Simulation summary

With r2SCAN, we obtain for CeYH4 (space group #123) a ρ_calc of 4.96 g/cm3, an energy above the convex hull of competing phases of 4 meV/atom, an E_coh per atom of 3.64 eV/atom and a Fermi-level density of states of 0.40 per eV per atom.
With r2SCAN, we obtain for Fe4Co3Ni (space group #123) a heat of formation of -0.2 eV/atom.
With r²SCAN+rVV10, we obtain for Sn2MoTe5 (space group #143) a net magnetic moment μ of 0.0 μB/atom.
With r2SCAN, we obtain for NiAl2ZrN4 (space group R3m) (remark: the magnetic order is undecided) a largest atom-resolved magnetic moment of 1.48 μ_B, a net magnetization of 0.27 T and an energy advantage of parallel spin alignment over the best alternative arrangement of 0.0 meV per magnetic atom.
Calculations on the (114) surface of Mn4RuIr2Ga (space group I-4m2) with r2SCAN yield a specific surface energy of 1.8 J/m².
With r²SCAN+rVV10, we obtain for ZrSn2O6 (space group #14) a heat of formation of -2.5 eV/atom.
With r²SCAN+rVV10, we obtain for YCrNbO7 (space group P-1) an average volume per atom of 13 Å^3/atom.
Calculations on CoSn2O2F3 (space group #14) with r²SCAN+U+rVV10 yield a ρ_calc of 5.48 g/cm3 and an energy above the convex hull of competing phases of 41 meV/atom.
With r²SCAN+rVV10, we obtain for Mg2Sc2Se5 (space group C2/m) a computed energy band gap of 1.0 eV.
Calculations on NiRuCl6 (space group #146) with r²SCAN+U+rVV10 yield a net magnetic moment μ of 0.0 μB/atom.
With r2SCAN, we obtain for IrZn4C3 (space group #1) a heat of formation of -0.1 eV/atom.
Calculations on BaCdInBi2 (space group #119) with r²SCAN+rVV10 yield an average volume per atom of 33 Å^3/atom.
With PBEsol, we obtain for the (041) face of Fe2AlB2 MAB phase a specific surface energy of 2.2 J/m².
Calculations on the (100) face of Be4As2S (space group #115) with r²SCAN+rVV10 (remark: may be polar) yield a specific surface energy of 0.8 J/m².
With r2SCAN, we obtain for B3O3N (space group #194) an average volume per atom of 10 Å^3/atom.
Calculations on Ga5As3P2 (space group C2) with HSE06 yield a computed smallest direct band-gap energy E_g,dir of 1.84 eV, a ρ_calc of 4.82 g/cm3 and an energy above the convex hull of competing phases of 5 meV/atom. In the lab, GaAs0.6P0.4 (alloy, F-43m) shows a band gap of 1.91 eV (300 K).
With r²SCAN+rVV10, we obtain for In2SnO5 (space group #194) an average volume per atom of 13 Å^3/atom.
With r²SCAN+rVV10, we obtain for NdAlBi2 (space group #14) (remark: 4f moments left out) a net magnetic moment μ of 0.0 μB/atom.
Calculations on Ti3Fe3N (space group #227) (double counting: fixed, bands: r2scan, kelvin: 600) with r²SCAN+DMFT at 600 K with a fixed double counting yield a minimum of the magnetic-ion character at the VBM and at the CBM (DMFT, 0 if gapless or if the gap is set by a wide band) of 0.00 %.
With r²SCAN+rVV10, we obtain for Ag2MnSe3S (space group P1) a ρ_calc of 5.78 g/cm3, an energy above the convex hull of competing phases of 23 meV/atom, an E_coh per atom of 3.36 eV/atom and a Fermi-level density of states of 0.26 per eV per atom.
With r²SCAN+U, we obtain for BaMnO3 (space group Pm-3m) a ρ_calc of 6.69 g/cm3. Experimentally, BaMnO3 (β, hexagonal, P63/mmc) has a density of 6.11 g/cm³ (X-ray density).
Calculations on FeB-type titanium monosilicide (space group #62) with PBEsol+DMFT at 600 K with a fixed double counting yield a minimum of the magnetic-ion character at the VBM and at the CBM (DMFT, 0 if gapless or if the gap is set by a wide band) of 0.00 %.
Calculations on TcRu3 (space group #187) with r2SCAN yield an average volume per atom of 14 Å^3/atom.
With r²SCAN+U, we obtain for ZnNi2ZrO5 (space group #5) a ρ_calc of 5.95 g/cm3.
Calculations on BaYCuFeO5 (space group #129) with r²SCAN+U yield a shear modulus of elasticity of 69 GPa and a Young's modulus of elasticity of 176 GPa.
With r²SCAN+U, we obtain for KNiO2 (space group #12) a net magnetic moment μ of 0.0 μB/atom.
Calculations on CuCdAlTe3 (space group #8) with HSE06+D3 yield an average volume per atom of 28 Å^3/atom.
Calculations on post-perovskite magnesium metagermanate (space group #63) with r2SCAN yield an electronic contribution to the dielectric constant from r2SCAN of 3.65.
With r²SCAN+U, we obtain for NiIn3O6 (space group Ibca) a heat of formation of -1.6 eV/atom.
With r²SCAN+U, we obtain for Ti4O5 (space group #87) a heat of formation of -2.9 eV/atom.
Calculations on Ba8Se5S2 (space group #139) with r²SCANh yield a heat of formation of -2.3 eV/atom.
With r2SCAN, we obtain for the (101) face of Cs5AgS2 (space group #14) a specific surface energy of 0.2 J/m².